Simulation summary

According to PET-OMat-S (machine-learned potential), B2NP (P3m1, trigonal) has a bulk modulus of 209 GPa. According to PET-OMAD-S (machine-learned potential), Zn3Al2Ge3N8 (Cmm2) has a bulk modulus of 169 GPa. According to DFT (PBEsol), Au (Fm-3m) has a bulk modulus of 177 GPa. As measured, it has a bulk modulus of 173.5 GPa (single crystal, from literature single-crystal elastic constants). At the PET-OMat-S (machine-learned potential) level, La2Mn2I (lanthanum manganese iodide) (P-6m2, hexagonal) shows a bulk modulus of 40 GPa. At the rigid-ion Morse (force field) level, Ca2ZrTiO6 (P4/mmm) shows a bulk modulus of 180 GPa. At the MACE-MPA-0 (machine-learned potential) level, the Fe-Co-Mn compound Fe3Co4Mn5 (Pmmm, orthorhombic) shows a bulk modulus of 110 GPa. At the DFT-LDA level, ordered In0.5Ga0.5As (Cm, monoclinic) shows a bulk modulus of 65 GPa. According to DFT (PBE), In3N2As (P3m1) has a bulk modulus of 81 GPa. According to DFT (PBEsol), InSe (I4/mcm) has a bulk modulus of 29 GPa. Experimentally, InSe (R3m) has a bulk modulus of 34.6 GPa (the Reuss average, a lower bound, from the elastic constants). At the optB88-vdW level, L12 Pd3Ti shows a bulk modulus of 186 GPa. At the MACE-MPA-0 (machine-learned potential) level, AlGa2P2Sb (P3m1, trigonal) shows a bulk modulus of 69 GPa. According to r2SCAN+D3(BJ)-ATM, IrO2 (P42/mnm) has a bulk modulus of 303 GPa. At the PET-OMat-S (machine-learned potential) level, InP (indium phosphide) (P-6m2, hexagonal) shows a bulk modulus of 62 GPa. When InP (cubic, F-43m) is measured, the bulk modulus is 71 GPa. According to PET-OMat-S (machine-learned potential), ordered AgGa1.75Al0.25 (Amm2, orthorhombic) has a bulk modulus of 64 GPa. At the MACE-MPA-0 (machine-learned potential) level, InGa2Al3P6 (indium gallium aluminum phosphide) (Pm, monoclinic) shows a bulk modulus of 86 GPa. According to PET-OMat-S (machine-learned potential), Sr2GaAl2Ge (strontium gallium aluminum germanide) (Pmm2, orthorhombic) has a bulk modulus of 44 GPa. At the PBEsol+D3 level, ordered Mg0.5Cd0.5Te (R3m, rhombohedral) shows a bulk modulus of 41 GPa. According to PBEsol+D3(BJ), zinc-blende GaAs has a bulk modulus of 72 GPa. Experiment gives it a bulk modulus of 75.3 GPa (zincblende). According to PET-OMat-S (machine-learned potential), Hf3VWC5 (hafnium vanadium tungsten carbide) (R3m, rhombohedral) has a bulk modulus of 265 GPa. According to PET-OMat-S (machine-learned potential), In2Ga3As3P2 (R3m) has a bulk modulus of 59 GPa. At the PET-MAD-S 1.6 (machine-learned potential) level, Ti3B2Si (P63/mmc, hexagonal) shows a bulk modulus of 149 GPa. According to DFT (PBE), Cd2SeTe (P3m1) has a bulk modulus of 39 GPa. At the rigid-ion Morse (force field) level, SnSiGe2O8 (C2/c) shows a bulk modulus of 271 GPa. At the MACE-MPA-0 (machine-learned potential) level, MoCaO2S (P4/mmm, tetragonal) shows a bulk modulus of 97 GPa.